First-principles data

formula & space group & theory & remark & enthalpy of formation [eV atom⁻¹] & measured \\
\hline
YSc4N5 & No. 139 & PET-OMAD-S (machine-learned potential) & - & -2.0 & - \\
MgCdZnO3 & No. 11 & r2SCAN & - & -1.9 & - \\
InGa5N6 & P31m & PET-OMat-S (machine-learned potential) & - & -0.4 & - \\
MoSi2-type Ti2Pd & I4/mmm & PBEsol & - & -0.5 & - \\
AgCdAsS3 & No. 9 & r2SCAN & - & -0.4 & - \\
ordered Ta0.5Nb0.5As0.25P0.75 & No. 5 & optB86b-vdW & doubtful: it includes the strain energy of another functional's geometry & -0.9 & - \\
Ta2NbC3 & No. 12 & PBEsol & - & -0.7 & - \\
ordered Al0.625In0.125Ga0.25Te0.375Se0.625 & No. 6 & PBE+D3(BJ) & - & -0.5 & - \\
ordered In0.5Ga0.5As0.5P0.5 & No. 31 & PBEsol & - & -0.3 & - \\
ordered Al2.5Ga0.5N2As & No. 157 & PET-OMat-S (machine-learned potential) & - & -0.7 & - \\
Th4O4SeS3 & No. 107 & r²SCAN+D3(BJ) & doubtful: it includes the strain energy of another functional's geometry & -3.4 & - \\
TiAl & No. 187 & PBE & - & -0.3 & TiAl (P4/mmm): formation enthalpy -80.2 kJ/mol \\
CuInSSe & R3m & PET-MAD-S 1.6 (machine-learned potential) & - & -0.6 & - \\
NbBiCl & No. 156 & PET-OMAD-S (machine-learned potential) & doubtful: it includes the strain energy of another functional's geometry & -0.5 & - \\
orthorhombic NiSi & No. 62 & optB88-vdW & - & -0.4 & formation enthalpy -86.1 kJ/mol, or -0.446 eV/atom (298 K) \\
ordered Ta0.75Nb0.25P & No. 5 & LDA & - & -1.1 & - \\
chalcopyrite AgAlSe2 & No. 122 & PBEsol & - & -0.6 & - \\
Al2FeCo3 & No. 164 & PBE & doubtful: it includes the strain energy of another functional's geometry & -0.4 & - \\
ordered CrP0.5As0.5 & No. 31 & PBEsol & - & -0.4 & - \\
alpha-GeTe & R3m & RPBE & doubtful: it includes the strain energy of another functional's geometry & 0.0 & formation enthalpy -7.8 kcal/mol (298 K) \\
B2NP & R3m & PET-OMat-S (machine-learned potential) & - & -0.3 & - \\
ordered Zr0.5Ti0.5Si & No. 31 & r2SCAN & doubtful: it includes the strain energy of another functional's geometry & -0.9 & - \\
InAl3O6 & R3 & PBE & - & -2.6 & - \\
InGaAl4As4Sb2 & No. 8 & PET-OMat-S+D3(BJ) (machine-learned potential) & - & -0.2 & - \\